Computed values

TaO2 (space group P-3m1) by r2SCAN+D3(BJ) → volume 12.5 Å³/atom; vs observed: TaO2 (I41/a): volume 11.31 Å³/atom (diffraction)
Ag7Sn (space group Fm-3m) by WC → density of states within about 0.2 eV of the Fermi level 0.257 states/eV per atom
ZrZnAl2 (space group P4/mmm) by DFT (PBEsol) → density of states within about 0.2 eV of the Fermi level 0.250 states/eV per atom
Rb2CaBr2I2 (space group I4/mmm) by rev-vdW-DF2 (remark: doubtful) → hole mass (harmonic mean over directions) 1.624 m_e
PdNi2Al (space group P4/mmm), at 5 GPa by HSE12 (remark: doubtful: the cell isn't fully relaxed) → net magnetic moment 0.23 μB/atom
SrO (space group P63/mmc) by vdW-DF-cx → energy relative to the rocksalt structure 126.5 meV/atom
KC2S2 (space group I4/mmm) by hybrid DFT (HSE06) → calculated smallest direct gap 2.545 eV
zinc-blende SiGe (space group F-43m), uniaxial ε_[110] = +2.25%, ε_⊥ = 0 by Tersoff (force field) → energy relative to the unstrained cell 5.581 meV/atom, uniaxial stress, positive in tension 3.688 GPa
Be2STe (space group I-42d), biaxially strained by +2.4% in the (001) plane by DFT (PBEsol) → lowest optical phonon at the zone centre (negative if imaginary) 119.9 cm⁻¹, mean electronic relative permittivity 6.762, long-wavelength refractive index (mean over directions) 2.600, birefringence (extraordinary less ordinary index) -0.032
Cu2NiSn (space group P4/mmm) by WC → density of states within about 0.2 eV of the Fermi level 0.435 states/eV per atom, mean Fermi velocity 7.082 10⁵ m/s
CsLi2TeCl (space group I4mm) by DFT (r2SCAN) → formation energy -1.58 eV/atom
Sc2O (space group P4/nmm) by DFT (PBEsol) → density of states within about 0.2 eV of the Fermi level 0.764 states/eV per atom
La2Pd2SnAs (space group P-6m2) by vdW-DF3-opt2 → density of states within about 0.2 eV of the Fermi level 0.498 states/eV per atom
KTl2InF4 (space group Pm) by mBJ → hole mass (harmonic mean over directions) 1.918 m_e
litharge (PbO), -3% [001] uniaxial strain by r2SCAN+rVV10 → volume 19.4 Å³/atom; vs observed: unstrained PbO (P4/nmm): volume 19.65 Å³/atom (30 K, diffraction)
CaYB2O6 (space group R-3) by hybrid DFT (HSE06) → volume 12.4 Å³/atom
Cs2CdS2 (space group Ibam), biaxially strained by -1.6% in the (010) plane by DFT (r2SCAN) → longest distance from Cs to its first shell of neighbours 4.105 Å, strain normal to the (010) plane 1.285 %
CsRb2Na3Sb2 (space group R-3m) by DFT (r2SCAN) → lowest optical phonon at the zone centre (negative if imaginary) -27.38 cm⁻¹
NiAs-type ScTe (space group P63/mmc), -1% uniaxial strain along [1-100] by DFT (r2SCAN) → density of states within about 0.2 eV of the Fermi level 0.766 states/eV per atom, mean Fermi velocity 3.061 10⁵ m/s, energy relative to the unstrained cell 0.429 meV/atom, uniaxial stress, positive in tension -0.691 GPa
MgYScNi2 (space group I-4m2), lattice fixed to that of MgYScPt2 by HISS → density of states within about 0.2 eV of the Fermi level 0.603 states/eV per atom
Ba2MgSeO6 (space group Fm-3m) by DFT (r2SCAN) → formation energy -2.29 eV/atom
ZrAu4 (space group I4/m), lattice fixed to that of TiAu4 by DFT-LDA → density of states within about 0.2 eV of the Fermi level 0.383 states/eV per atom
V2Ni3 (space group I4/mmm) by PET-OMat-S (machine-learned potential) → shear modulus (Hill average) 79.25 GPa, Young's modulus (Hill average) 209.3 GPa, elastic constant C11 335.9 GPa, elastic constant C12 88.68 GPa, elastic constant C13 149.1 GPa, elastic constant C33 302.4 GPa
Na4LiInO4 (space group C2) by DFT (PBEsol) → calculated band gap 0.99 eV